Simulation summary

compound  space group  case  method  remark  result  experimental value
CaCrO4  Imma  -  r²SCAN  -  direction-averaged hole mass m_h (harmonic mean) 2.604 m_0; median ħω of optical transitions 5.915 eV  -
HfPd4Ga3  R-3m  -  GGA-PBEsol  without LO-TO splitting  ω_max(Γ) 226 1/cm  -
MgCd2Te3  C2  +4.5% shear strain between [100] and [010]  HSE  -  calculated electronic band gap 1.5 eV  -
C4H12CdI2N4O4  Fdd2  -  rVV10  -  calculated lowest direct band-gap energy E_dir 3.409 eV  -
Co2GaGe  Fm-3m  -  PET-OMat-S (machine-learned potential)  -  atomic volume 12 A^3/atom  -
gamma-TiAl  P4/mmm  -  HSE  -  second-order elastic constant C13 81.76 GPa; second-order elastic constant C33 192.4 GPa; second-order elastic constant C44 124.9 GPa; Voigt-Reuss-Hill Poisson ratio ν_VRH 0.220; aggregate compressional wave velocity V_P 7.774 km s⁻¹; aggregate shear-wave velocity V_S 4.658 km s⁻¹  TiAl (γ, P4/mmm): Poisson's ratio 0.238
scheelite ScVO4  -  -2.4% uniaxial strain along [110]  HSE  -  calculated lowest direct band-gap energy E_dir 3.871 eV; strain energy E_s 2.324 meV per atom; uniaxial stress σ (positive in tension) -2.700 GPa  unstrained ScVO4 (I41/amd): optical gap 3.49 eV (77 K, lowest band of the luminescence excitation spectrum)
Ti2Ta5  R-3m  +2% uniaxial strain along [11-20], other dimensions held  r²SCAN  -  average distance from each atom to its closest neighbor 2.819 Å; smallest first-neighbour distance of titanium 2.800 Å; longest center-to-vertex distance in the Ti coordination polyhedron 2.912 Å  -